hybrid DFT (HSE06) predicts that Al2SiTe (I-42d) has a calculated smallest direct band-gap energy Eg,dir of 1.58 eV, a calculated fundamental gap including spin–orbit effects of 1.45 eV and a calculated smallest same-k valence-to-conduction gap with SOC of 1.45 eV.
hybrid DFT (HSE06) gives CsMgScI6 (No. 149) a calculated smallest direct band-gap energy Eg,dir of 3.52 eV, a calculated fundamental gap including spin–orbit effects of 3.15 eV and a calculated smallest same-k valence-to-conduction gap with SOC of 3.15 eV.
hybrid DFT (HSE06) predicts that K2AgAcF8 (No. 2) has a calculated smallest direct band-gap energy Eg,dir of 2.96 eV, a calculated fundamental gap including spin–orbit effects of 2.85 eV and a calculated smallest same-k valence-to-conduction gap with SOC of 2.87 eV.
hybrid DFT (HSE06) gives C26H18F8N4O8 (P-1) a calculated smallest direct band-gap energy Eg,dir of 4.35 eV and a calculated fundamental gap including spin–orbit effects of 4.35 eV.
r²SCAN+rVV10 gives Ca2ScGaTe5 (No. 36) a calculated smallest direct band-gap energy Eg,dir of 1.01 eV and a calculated fundamental gap including spin–orbit effects of 0.72 eV.
hybrid DFT (HSE06) gives C15H18O2S (No. 4) a calculated smallest direct band-gap energy Eg,dir of 4.32 eV and a calculated fundamental gap including spin–orbit effects of 4.25 eV.
r²SCAN+U+rVV10 predicts that MnZrCl6 (No. 148) has a calculated smallest direct band-gap energy Eg,dir of 3.16 eV.
hybrid DFT (HSE06) gives beta-TaON (P21/c) a calculated smallest direct band-gap energy Eg,dir of 3.38 eV, a calculated fundamental gap including spin–orbit effects of 3.14 eV and a calculated smallest same-k valence-to-conduction gap with SOC of 3.34 eV. Experiment gives it a smallest direct gap of 2.67 eV (powder, optical) and a band gap of 2.29 eV.
hybrid DFT (HSE06) predicts that MnTiO4 (No. 119) has a calculated smallest direct band-gap energy Eg,dir of 1.84 eV.
hybrid DFT (HSE06) gives ramsdellite-type titania a calculated smallest direct band-gap energy Eg,dir of 4.28 eV and a calculated fundamental gap including spin–orbit effects of 4.14 eV. As measured, TiO2 (anatase, I41/amd) has a smallest direct gap of 3.98 eV (experiment quoted from earlier work). As measured, TiO2 (phase not stated) has a band gap of 3.1 eV (approximate).
DFT (r2SCAN) gives NaHoSiO4 (No. 62) (remark: 4f levels left out) a calculated smallest direct band-gap energy Eg,dir of 5.13 eV.
hybrid DFT (HSE06) gives BiTiAsO5 (P-1) a calculated smallest direct band-gap energy Eg,dir of 3.72 eV, a calculated fundamental gap including spin–orbit effects of 3.29 eV and a calculated smallest same-k valence-to-conduction gap with SOC of 3.60 eV.
hybrid DFT (HSE06) predicts that CsGaUO2(PO4)2 (P-1) has a calculated smallest direct band-gap energy Eg,dir of 4.61 eV, a calculated fundamental gap including spin–orbit effects of 4.36 eV and a calculated smallest same-k valence-to-conduction gap with SOC of 4.36 eV.
r²SCAN+U gives RbMnCl3·2H2O (P-1) a calculated smallest direct band-gap energy Eg,dir of 4.57 eV.
hybrid DFT (HSE06) predicts that KMnF3 (potassium manganese trifluoride) (No. 74) has a calculated smallest direct band-gap energy Eg,dir of 5.31 eV.
hybrid DFT (HSE06) gives CuAsF5 (No. 15) a calculated smallest direct band-gap energy Eg,dir of 4.80 eV.
hybrid DFT (HSE06) gives K3PmY2S6 (No. 12) (remark: 4f levels left out) a calculated smallest direct band-gap energy Eg,dir of 3.61 eV.
hybrid DFT (HSE06) gives Ca5VN5 (No. 57) a calculated smallest direct band-gap energy Eg,dir of 2.83 eV and a calculated fundamental gap including spin–orbit effects of 2.79 eV.
GW (G₀W₀@r²SCAN) gives cubic HfO2 (Fm-3m) a calculated smallest direct band-gap energy Eg,dir of 5.80 eV, a QP renormalization factor Z_VBM of 0.79, a QP weight at the CBM of 0.83, a calculated fundamental gap including spin–orbit effects of 5.81 eV and a calculated smallest same-k valence-to-conduction gap with SOC of 5.81 eV. When HfO2 (P21/c) is measured, the band gap is 5.9 eV. When HfO2 (monoclinic, P21/c) is measured, the smallest direct gap is 5.61 eV (powder, 300 K, diffuse reflectance).
hybrid DFT (HSE06) predicts that K2BaPuO4 (No. 10) has a calculated smallest direct band-gap energy Eg,dir of 3.28 eV.
DFT (r2SCAN) predicts that KBa2P5O15 (No. 7) has a calculated smallest direct band-gap energy Eg,dir of 6.04 eV.
r²SCAN+rVV10 gives CsCePo2 (No. 166) a calculated smallest direct band-gap energy Eg,dir of 1.02 eV.
hybrid DFT (HSE06) predicts that Ce(AsO4)F (No. 62) has a calculated smallest direct band-gap energy Eg,dir of 3.26 eV, a calculated fundamental gap including spin–orbit effects of 3.17 eV and a calculated smallest same-k valence-to-conduction gap with SOC of 3.17 eV.
hybrid DFT (HSE06) predicts that LaAlO3 (lanthanum aluminum oxide) (No. 15) has a calculated smallest direct band-gap energy Eg,dir of 6.25 eV and a calculated fundamental gap including spin–orbit effects of 6.16 eV. When LaAlO3 (perovskite, R-3c) is measured, the band gap is 5.6 eV.
hybrid DFT (HSE06) gives Eu2F5 (C2/c) a calculated smallest direct band-gap energy Eg,dir of 0.21 eV.
DFT (r2SCAN) predicts that CaYbGe2N4 (No. 82) has a calculated smallest direct band-gap energy Eg,dir of 0.28 eV and a calculated fundamental gap including spin–orbit effects of 0.00 eV.
hybrid DFT (HSE06) gives BaPbSe2 (No. 25) a calculated smallest direct band-gap energy Eg,dir of 1.60 eV, a calculated fundamental gap including spin–orbit effects of 0.84 eV and a calculated smallest same-k valence-to-conduction gap with SOC of 0.84 eV.
hybrid DFT (HSE06) gives C19H17ClO2 (P-1) a calculated smallest direct band-gap energy Eg,dir of 3.97 eV and a calculated fundamental gap including spin–orbit effects of 3.91 eV.
hybrid DFT (HSE06) gives TmSCl (No. 59) (remark: 4f levels left out) a calculated smallest direct band-gap energy Eg,dir of 3.90 eV.
hybrid DFT (HSE06) predicts that HgNpCl3 (No. 2) has a calculated smallest direct band-gap energy Eg,dir of 2.92 eV.
r²SCAN+U+rVV10 gives InSn2VCl8 (P-1) a calculated smallest direct band-gap energy Eg,dir of 1.22 eV and a calculated fundamental gap including spin–orbit effects of 1.15 eV.
hybrid DFT (HSE06) gives Na3CeSb2S6 (C2/m) a calculated smallest direct band-gap energy Eg,dir of 2.56 eV.